PTeI [No. 156]
functional: optB86b-vdW
ΔHf: 0.04 eV per atom

Sr3Rh(CN)3 [No. 176]
functional: r2SCAN
D_calc: 3.97 g/cm3
decomposition energy ΔEd (compound minus competing phases): -46 meV per atom
cohesive energy: 5.54 eV per atom

CsBiMo2O8 [P-3m1]
functional: HSE06
calculated band-gap energy: 4.70 eV

Ni5Te4 [No. 25], wavelength: 633, thickness: 10
functional: r2SCAN
smallest principal value of ħω_p: 2.22 eV
ratio of the second-largest to the largest principal plasma energy: 0.75
reflectance at 633 nm: 57 %
quasi-static Q_LSPR (−ε1/ε2) at 633 nm: 0.44
CIELAB L*: 76
a* (CIE 1976 L*a*b*): 4

La3Si4 [Immm]
functional: anisotropic Eliashberg theory in PBEsol
superconducting critical temperature Tc (anisotropic Migdal–Eliashberg): 3.3 K

HgZn2S3 [Cc]
functional: r2SCAN+rVV10
D_calc: 5.59 g/cm3
decomposition energy ΔEd (compound minus competing phases): 21 meV per atom
cohesive energy: 2.93 eV per atom

β-Ga2Se3 [No. 9]
functional: HSE06
calculated band-gap energy: 2.14 eV
expt.: band gap 1.98 eV (β, 300 K, indirect, optical absorption)

ordered Cs0.6Rb0.2K0.2I [No. 99]
functional: G0W0 with spin-orbit coupling
calculated band-gap energy: 5.90 eV

rock-salt PbSe [Fm-3m]
functional: r2SCAN+rVV10
D_calc: 8.21 g/cm3
decomposition energy ΔEd (compound minus competing phases): -357 meV per atom
cohesive energy: 3.57 eV per atom
expt.: density 8.269 g/cm³ (clausthalite, X-ray), cohesive energy 523 kJ/mol, or 2.71 eV per atom (heats of formation)

LuYS3 [Cmcm]
functional: r2SCAN
total magnetic moment per atom: 0.00 μB/atom

AgPbMgF5 [No. 60]
functional: r2SCAN
volume: 13.3 A^3/atom

Li2SO4 [No. 70]
functional: PBEsol
ΔHf: -1.94 eV per atom
expt.: Li2SO4 (monoclinic, P21/c): formation enthalpy -1436 kJ/mol

Rb4Ba5W7O28 [P2]
functional: r2SCAN
ΔHf: -2.67 eV per atom

cubic antiperovskite Mg3AsN
functional: HSE06
calculated band-gap energy: 2.31 eV

LuMgPd2 [P4/mmm], wavelength: 633, thickness: 10
functional: PBEsol
volume-normalized absorption cross-section of a small spherical particle in water, averaged over λ = 700–1350 nm: 5.8 μm² per μm³
avg. imaginary dielectric constant from band-to-band transitions (800–2500 nm): 24.2

ZrIr3B2 [P6/mmm]
functional: r2SCAN
D_calc: 14.78 g/cm3
cohesive energy: 7.22 eV per atom
total DOS at the Fermi energy: 0.353 per eV per atom

Sc2S3 [No. 12]
functional: r2SCAN
ε∞ (r2SCAN): 7.14

ordered BiBr1.5Cl1.5 [No. 162]
functional: r2SCAN+rVV10
ΔHf: -1.00 eV per atom

Sc2Ru3Si [No. 194]
functional: r2SCAN
volume: 15.8 A^3/atom

K2TlAgF6 [No. 146]
functional: r2SCAN
volume: 18.3 A^3/atom

monoclinic Ba2MgSi2O7
functional: r2SCAN, quasi-harmonic to first order
mean linear thermal expansion coefficient at 300 K from r2SCAN: 9.5 ×10⁻⁶ K⁻¹
linear thermal expansivity α averaged from 300 K to 1000 K using the r2SCAN meta-GGA: 10.7 ×10⁻⁶ K⁻¹
r2SCAN-calculated mean Grüneisen constant at 300 K: 1.15
isochoric temperature derivative of pressure at 300 K from r2SCAN: 2.25 MPa/K
expt.: linear thermal expansion coefficient 10.3 10⁻⁶/K (303 to 1273 K, high-temperature X-ray powder diffraction)

NO3Cl [No. 11]
functional: vdW-DF3-opt2
total magnetic moment per atom: 0.00 μB/atom

Na21Ba5B24 [No. 123]
functional: r2SCAN
calculated band-gap energy: 0.00 eV

perovskite BaZrS3 [Pnma], temperature: 300
functional: Boltzmann equation in PET-MAD, on a structure that the potential relaxed and DFT didn't
ratio of coherences' conductivity κC to total lattice thermal conductivity at 300 K (Boltzmann equation, machine-learned force field): 21 %
four-phonon scattering rate normalized to the total rate for heat-carrying phonons at 300 K (BTE with MLP force constants): 9 %
thermal-conductivity-weighted median phonon mean free path at 300 K from the BTE with a machine-learning interatomic potential: 7.0 nm